DFT results

## Mn2NiHgSe4 [No. 31]
r2SCAN meta-GGA results
average volume per atom: 24.7 Å^3/atom

## rorisite (CaClF) [P4/nmm]
r2SCAN meta-GGA results
average volume per atom: 17.1 Å^3/atom
experiment: volume = 17.23 Å³/atom (diffraction)

## 1T-LiTiS2 [P-3m1], no spin
r2SCAN meta-GGA results
average volume per atom: 15.9 Å^3/atom
experiment: LiTiS2 (P-3m1): volume = 16.03 Å³/atom (diffraction)

## NiCo [No. 187]
r2SCAN meta-GGA results
average volume per atom: 10.6 Å^3/atom

## Al4NiTi2Si2 [No. 139]
r2SCAN meta-GGA results
average volume per atom: 15.2 Å^3/atom

## PtPdSi [No. 189]
DFT (PBE) results
average volume per atom: 14.7 Å^3/atom

## Ti2KF7 [No. 15]
r²SCAN+U results
average volume per atom: 15.9 Å^3/atom

## Os2HgO6 [No. 227]
r2SCAN meta-GGA results
average volume per atom: 14.2 Å^3/atom

## Zr2ThO6 [No. 162]
r2SCAN meta-GGA results
average volume per atom: 14.3 Å^3/atom

## Rh2Sr3Si3O12 [No. 230]
r2SCAN meta-GGA results
average volume per atom: 11.9 Å^3/atom

## Cs4TeBrCl [No. 107]
r²SCAN+rVV10 results
average volume per atom: 45.9 Å^3/atom

## Th2Pt2Sn [Cmmm]
r2SCAN meta-GGA results
average volume per atom: 24.5 Å^3/atom

## BiLiBr6 [No. 149]
HSEsol results
average volume per atom: 32.8 Å^3/atom

## Mg2BaSb2 [No. 139]
HSEsol results
average volume per atom: 29.9 Å^3/atom
experiment: Mg2BaSb2 (P-3m1): volume = 31.92 Å³/atom (diffraction)

## AuLiI4 [No. 14]
r²SCAN+rVV10 results
average volume per atom: 33.2 Å^3/atom
experiment: volume = 33.09 Å³/atom (diffraction)

## Rh4CaP3 [No. 123]
r2SCAN meta-GGA results
average volume per atom: 15.0 Å^3/atom

## TaSnMg3N5 [No. 12]
r2SCAN meta-GGA results
average volume per atom: 10.8 Å^3/atom

## RbLuHfO4 [Pmma]
HSEsol results
average volume per atom: 17.5 Å^3/atom

## NaOCN [No. 144]
DFT (PBE) results
average volume per atom: 20.9 Å^3/atom

## ZnNi2Mn2 [No. 44]
r2SCAN meta-GGA results
average volume per atom: 12.6 Å^3/atom

## In8PdZr2 [No. 123], no spin
r2SCAN meta-GGA results
average volume per atom: 22.2 Å^3/atom

## GdVB4 [P6/mmm]
r2SCAN meta-GGA results
average volume per atom: 9.8 Å^3/atom

## PdMgLa2O6 [No. 148]
r²SCAN+rVV10 results
average volume per atom: 12.1 Å^3/atom

## Ni9Zn7B4 [Cm]
r2SCAN meta-GGA results
average volume per atom: 10.5 Å^3/atom